When ordered In<sub>0.5</sub>Ga<sub>0.5</sub>P (space group No. 31) (-1.5% biaxial strain in the (001) plane) is calculated with PBE, the volume is 23.1 Å³ per atom. In the lab, unstrained SiC (3-layer polytype, F-43m) shows a highest zone-centre phonon of 795 cm⁻¹ (Raman). We ran PBEsol on 4H-SiC (space group No. 186) (+1.2% shear strain between [11-20] and [1-100]) (remark: without LO-TO splitting) and found that its top optical phonon is 906 cm⁻¹.